According to PBEsol, A-type Gd2O3 (sheared by +3.38% between the [1-100] and [0001] axes) (remark: without LO-TO splitting) has a top optical phonon of 479 cm⁻¹. In the lab, unstrained Gd2O3 (Ia-3) shows a highest zone-centre phonon of 569 cm⁻¹ (powder, Raman). At the r²SCAN level, IrRh3 (space group #221) (-3% [001] uniaxial strain) shows a density of states within about 0.2 eV of the Fermi level of 1.208 states/eV per atom, a mean Fermi velocity of 5.301 10⁵ m/s, an energy relative to the unstrained cell of 14.51 meV/atom and a uniaxial stress, positive in tension of -11.01 GPa. At the vdW-DF2 level, C2Hf2In2TiV3 (space group #69) shows an energy of formation of -0.23 eV per atom. At the SCAN+rVV10 level, Mg2OS5ScW (space group #1) (remark: doubtful: it includes the strain energy of another functional's geometry) shows an energy of mixing from Mg2ScWO6 and Mg2ScWS6 in the R3 structure of 54.77 meV/atom. At the HSE06 level, RbVF3 (space group Pm-3m) shows a volume of 14.8 Å³ per atom. In experiments on RbVF3 (Pm-3m), the volume is 14.63 Å³/atom (diffraction). According to PBEsol, CrIrRu5Ti (space group #38) (at a pressure of 8 GPa) has a density of states within about 0.2 eV of the Fermi level of 0.995 states/eV per atom. At the r²SCAN+rVV10 level, Fr2MnCdBrCl5 (space group Cm) shows a largest spin moment on one atom of 4.553 μB and an energy of mixing from Fr2Mn2BrCl5 and Fr2Cd2BrCl5 in the Amm2 structure of 0.989 meV/atom. According to PBEsol, Ba2NaSr (space group #65) (fixed Ba2SrCa cell) has a density of states within about 0.2 eV of the Fermi level of 1.313 states/eV per atom, a Drude plasma energy (mean over directions) of 2.727 eV and a resistivity times mean free path, ρλ (mean over directions) of 23.29 10⁻¹⁶ Ω m².